First-principles data

Nb2O8VW (010) [Cmm2], 3.4 Å slab
functional: r2SCAN
remark: not the ground state
DOS near EF (about ±0.2 eV): 0.194 states/eV per atom
spin polarization P close to the Fermi level: -1.61 %
largest local spin magnetic moment μ_spin: 1.884 μ_B

carbon (C) [R-3m], two-dimensional crystal, N = 3 layers
functional: r2SCAN
work function: 4.35 eV
experiment: C (graphene, P63/mmc): work function 4.39 eV (monolayer, threshold X-PEEM)

ordered CdS0.25Te0.5Se0.25 [Pmm2]
functional: PBE0
remark: doubtful: it includes the strain energy of another functional's geometry
ΔE_mix vs. Pmm2 Cd4SSe3 and Pmm2 Cd4STe3: 11.72 meV/atom

ordered Cd2P3I0.5Cl0.5 [C2]
functional: r2SCAN+rVV10
remark: doubtful: it includes the strain energy of another functional's geometry
heat of formation: -0.42 eV per atom